We ran DD-r²SCANH with spin-orbit coupling on rhombohedral BaZnOTe (R3m, #160) and found that its calculated VBM–CBM gap is 3.14 eV. When BiBr3 (P21/c) is calculated with r²SCAN, the electronic contribution to the dielectric constant is 5.31. We ran r²SCAN on FeB-type HfB (Pnma, #62) and found that its fraction of incident solar radiation absorbed by a flat surface is 51 %, its plasmonic FOM (−Re ε/Im ε) at 633 nm is 0.00, its reflectance at 633 nm is 42 %, its reflectance contrast between polarisations at 633 nm is 15 points and its median-to-maximum ratio of the plasma frequencies along the three principal axes is 0.61. We ran HSE06 on BaZrO3 (Imma) and found that its calculated direct gap Eg^dir is 4.70 eV. Experimentally, BaZrO3 (cubic perovskite, Pm-3m) has a smallest direct gap of 4.89 eV (UV-visible transmittance). We ran r²SCAN on monoclinic Ac3Ir (C2/m, #12) and found that its mass per unit volume is 8.64 g/cc and its energy of cohesion is 4.92 eV per atom. When monoclinic NaCa4(BO3)3 (C2, #5) is calculated with r²SCAN, the magnetization M is 0.00 μB/atom. When tetragonal CdSiP2 (I-42d, #122) is calculated with HSE06, the calculated direct gap Eg^dir is 1.98 eV. In the lab, it shows a smallest direct gap of 2.71 eV (300 K, reflectance spectra). When monoclinic NdSbO4 (P21/c, #14) is calculated with r²SCAN (remark: 4f levels left out), the calculated direct gap Eg^dir is 3.17 eV. We ran r²SCAN+rVV10 on RuOsGe2Si (Pbcn) and found that its static dielectric constant ε0 is 56.3. We ran r²SCAN on monoclinic YTiNbO6 (Cm, #8) and found that its volume is 12.9 Å³ per atom. We ran r²SCAN+rVV10 on trigonal GaSeBr (P3m1, #156) and found that its mass per unit volume is 4.64 g/cc, its decomposition energy (negative if stable) is 13 meV per atom and its energy of cohesion is 3.22 eV per atom. Measurements on GaSeBr (phase not stated) find a density of 3.96 g/cm³. When Li2PbS2 (P-3m1) is calculated with r²SCAN+rVV10, the formation energy per atom is -1.14 eV per atom.